Calculated properties

Crystal & Symmetry & System & Method & Remark & Electron affinity [eV] & observed \\
\hline
In₂AlP₂As (010) surface & Cm, No. 8 & 10.3 Å slab & PBE+D3 & - & 4.01 & - \\
Janus SnSSe & P3m1 & sheet, 4 layers & PBEsol+D3(BJ) & doubtful & 5.26 & - \\
SnBiSbTe₄ & R3m, No. 160 & atomically thin sheet, 2-layer & DFT (LDA) & - & 4.63 & - \\
2H-tungsten telluride & P6₃/mmc, No. 194 & atomically thin sheet, 2-layer & optB88-vdW & - & 3.85 & - \\
In3PAsSb & P3m1 & (11-20) surface, 6.5 Å film & HSE03 & - & 4.42 & - \\
MnPtSe4 & - & sheet & WC & - & 5.07 & - \\
t-hafnium dioxide (100) surface & - & 3.6 Å slab & DFT (PBEsol) & - & 2.34 & HfO2 (phase not stated): electron affinity 2.5 eV \\
2H-molybdenum(IV) telluride & - & atomically thin sheet, 3-layer & HSE06@PBE & - & 3.62 & MoTe2 (P63/mmc): electron affinity 4.14 eV (film, 5.6 nm, UPS valence edge combined with the Tauc gap) \\